compound, space group, method, average volume per atom [A^3/atom], lab value
CaPt4Al6, P-6m2, r2SCAN, 16.7, -
U2Cs2S5, "Cmce, #64", r2SCAN+rVV10, 27.4, -
V6PdAl, Pm-3, r2SCAN, 13.8, -
Sc4SbN2S, "P-6m2, #187", r2SCAN, 15.6, -
NdSI, "R-3m, #166", r2SCAN+rVV10, 33.7, -
Ni7Y3P4, "C2/m, #12", r2SCAN, 14.0, -
C11H10O4, P-1, r2SCAN+rVV10, 9.3, -
ZnGa12Al7, R-3, r2SCAN, 17.8, -
Zr5CBi3, "P6_3/mcm, #193", r2SCAN, 21.2, -
dhcp Sm, P63/mmc, r2SCAN, 33.9, Sm (R-3m): volume = 33.12 Å³/atom (diffraction)
Pt6RhW2, "C2/m, #12", r2SCAN, 15.1, -
Co3La2SrO9, "P-1, #2", r2SCAN+U, 11.3, -
Al2Rh2NiCrTi2, "P-4m2, #115", r2SCAN, 13.7, -
Ce4RhBr5, C2/m, r2SCAN+U, 32.2, -
Zn3Mn4V2C3, "C2/c, #15", r2SCAN, 11.6, -
Ba6Mg5Zn, Cmmm, r2SCAN, 40.5, -
LaYCu2O2S2, P4mm, r2SCAN, 16.0, -
SnAg2GeTe4, "Fmm2, #42", r2SCAN+rVV10, 31.7, -
Mo3Te4S2, P3m1, r2SCAN+rVV10, 23.5, -
PdFeBi2O6, "P2_1/c, #14", r2SCAN+U, 12.5, -
AuHf2C, "Cmcm, #63", r2SCAN, 16.0, -
EuSrSi2N4, "I-4, #82", r2SCAN, 13.0, -
C4H16CaCl2N8O4, "P2_1/c, #14", r2SCAN+rVV10, 10.0, -
OsThSi3, "I4mm, #107", r2SCAN, 17.9, -
Sc2Se, "P-3m1, #164", r2SCAN, 22.7, -
Ba2Ag2In, C2/m, r2SCAN, 33.0, -
PaScLi2S4, "P2/m, #10", r2SCAN, 19.3, -
LaRu4Bi12, Im-3, r2SCAN+rVV10, 26.6, -
Na2CsTe2, "P2_1/m, #11", r2SCAN+rVV10, 37.0, -
PuTbEu2O6, "C2/m, #12", r2SCAN, 15.3, -
Tl3Ho, "Pm-3m, #221", r2SCAN, 26.1, volume = 25.40 Å³/atom (diffraction)
Pt2MoMg, "P4/mmm, #123", r2SCAN, 15.3, -